Computed values

| formula | space group | case | functional | remark | result | observed |
|---|---|---|---|---|---|---|
| hexagonal cadmium telluride | - | - | LDA | - | volume 33.2 Å³/atom | CdTe (F-43m): volume = 34.01 Å³/atom (diffraction) |
| In3AlN4 | R3m | - | GFN1-xTB (tight binding) | - | volume 16.1 Å³/atom | - |
| SnSiGe2 | Cm | - | SCAN | doubtful: so small a gap may close between the k-points | computed band gap 0.10 eV | - |
| ordered ZnSe₀.₅Te₀.₅ | P3m1 | -1% biaxial strain in the (11-20) plane | PBE+D3 | without LO-TO splitting | highest zone-center phonon frequency 221 cm-1 | - |
| TlGaSSe | P3m1 | - | PBE+D4 | doubtful: it includes the strain energy of another functional's geometry | formation energy -0.37 eV/atom | - |
| ordered InTe₀.₅Se₀.₅ | - | two-dimensional (2D) nanosheet | PBEsol | - | lattice constant a 4.144 Å; mean distance to the nearest neighbour 2.732 Å; height between the outermost atoms 5.435 Å; shortest distance from Te to its first shell of neighbours 2.805 Å; longest distance from Te to its first shell of neighbours 2.805 Å | - |
| anti-CdCl2-type caesium oxide | R3̄m | -1.2% biaxial strain in the (0001) plane | PBEsol | - | static dielectric constant 12.1 | - |
| Al4SnO8 | C2/m | +1.5% biaxial strain in the (001) plane, other dimensions held | PBEsol | - | mean electron effective mass 0.39 m_e | - |
| MoSTe | P3m1 | - | LDA | - | density of states within about 0.4 eV of the Fermi level 0.121 states/eV per atom | - |
| SnSi7C8 | R3m | +4.5% shear strain between [11-20] and [1-100] | PBEsol | - | energy relative to the unstrained cell 12.20 meV/atom; shear stress 7.844 GPa | - |
| ordered AgIn₀.₅Al₀.₅Se₂ | C2 | - | PBEsol | - | volume 25.7 Å³/atom | - |
| FeTaS₄ | P6̄m2 | +3% biaxial strain in the (0001) plane | PBE | - | density of states within about 0.2 eV of the Fermi level 0.681 states/eV per atom; spin polarisation near the Fermi level -20.48 %; largest spin moment on one atom 1.557 μB | - |